Task: estimate the PBEsol result for IrCuSbAs in No. 156.
Answer: volume 17.9 Å³/atom

Q: What does r2SCAN give for C40 chromium disilicide (-0.75% equibiaxial strain in (0001))?
A: The volume is 11.5 Å³/atom.
In experiments on unstrained CrSi2 (P6422), the volume is 12.02 Å³/atom (diffraction).